First-principles data

B2 RuGa, under biaxial strain of +2% in the (110) plane / DFT (r2SCAN) / density of states within about 0.2 eV of the Fermi level 0.881 states/eV per atom / mean Fermi velocity 4.823 10⁵ m/s / Drude plasma energy (mean over directions) 7.472 eV / resistivity times mean free path, ρλ (mean over directions) 5.872 10⁻¹⁶ Ω m² / energy relative to the unstrained cell 12.67 meV/atom / mean in-plane stress, positive in tension 7.271 GPa
hcp zinc metal [P6_3/mmc] / PBE+D3 / density of states within about 0.2 eV of the Fermi level 0.177 states/eV per atom / Drude plasma energy (mean over directions) 9.262 eV / Drude plasma energy (in the basal plane) 8.530 eV / Drude plasma energy (along c) 10.58 eV / resistivity times mean free path, ρλ (mean over directions) 9.102 10⁻¹⁶ Ω m² / resistivity times mean free path, ρλ (in the basal plane) 10.35 10⁻¹⁶ Ω m² [expt.: plasma energy 10.01 eV, plasma energy 10 eV]
Rb2WCl6 [Fm-3m], at the lattice parameters of Cs2WCl6 / DFT-LDA / density of states within about 0.2 eV of the Fermi level 1.056 states/eV per atom
LiCu2Si [Fm-3m], on the lattice of LiCu2Ge / DFT-LDA / density of states within about 0.2 eV of the Fermi level 0.227 states/eV per atom / mean Fermi velocity 10.66 10⁵ m/s
Ti3ZrN4 [P-6m2] / DFT (r2SCAN) / density of states within about 0.2 eV of the Fermi level 0.330 states/eV per atom
Ag [Fm-3m] / DFT (PBE) (remark: doubtful) / density of states within about 0.2 eV of the Fermi level 0.263 states/eV per atom
Nb3Sb [Pm-3n] / DFT (r2SCAN) (remark: doubtful) / density of states within about 0.2 eV of the Fermi level 0.431 states/eV per atom
CaTl [Pm-3m], on the lattice of CaHg / optB88-vdW / density of states within about 0.2 eV of the Fermi level 0.457 states/eV per atom
rocksalt zirconium(III) nitride / optB88-vdW / density of states within about 0.2 eV of the Fermi level 0.342 states/eV per atom / mean Fermi velocity 9.978 10⁵ m/s / Drude plasma energy (mean over directions) 8.658 eV / resistivity times mean free path, ρλ (mean over directions) 6.716 10⁻¹⁶ Ω m² [expt.: ZrN (Fm-3m): plasma energy 7.35 eV (film, 295 K, Drude-Lorentz fit to published optical spectra)]
TaMo2 [I4/mmm] / DFT (r2SCAN) / density of states within about 0.2 eV of the Fermi level 0.403 states/eV per atom / mean Fermi velocity 8.135 10⁵ m/s / shear modulus (Hill average) 115.3 GPa / Young's modulus (Hill average) 300.2 GPa / elastic constant C11 452.3 GPa / elastic constant C12 152.8 GPa
HfTaTi2N4 [I-4m2] / DFT (r2SCAN) / density of states within about 0.2 eV of the Fermi level 0.416 states/eV per atom / shear modulus (Hill average) 180.3 GPa / Young's modulus (Hill average) 451.1 GPa / elastic constant C11 661.8 GPa / elastic constant C12 123.2 GPa / elastic constant C13 129.1 GPa
TaNbSi [P3m1] / DFT (PBEsol) / density of states within about 0.2 eV of the Fermi level 0.494 states/eV per atom / mean Fermi velocity 5.162 10⁵ m/s / shear modulus (Hill average) 39.22 GPa / Young's modulus (Hill average) 109.3 GPa / elastic constant C11 218.4 GPa / elastic constant C12 123.4 GPa
MoTaC2 [R3m] / DFT (PBE) / density of states within about 0.2 eV of the Fermi level 0.630 states/eV per atom / mean Fermi velocity 3.697 10⁵ m/s
rock-salt YSb [Fm-3m] / DFT (PBE) / density of states within about 0.2 eV of the Fermi level 0.145 states/eV per atom / Drude plasma energy (mean over directions) 2.674 eV / resistivity times mean free path, ρλ (mean over directions) 51.60 10⁻¹⁶ Ω m²
TaNbC2 [P-6m2] / MS2 / density of states within about 0.2 eV of the Fermi level 0.443 states/eV per atom / mean Fermi velocity 6.013 10⁵ m/s
ScPd2Al [Fm-3m], at the lattice parameters of ScPd2Sn / DFT (PBEsol) / density of states within about 0.2 eV of the Fermi level 0.509 states/eV per atom / mean Fermi velocity 6.254 10⁵ m/s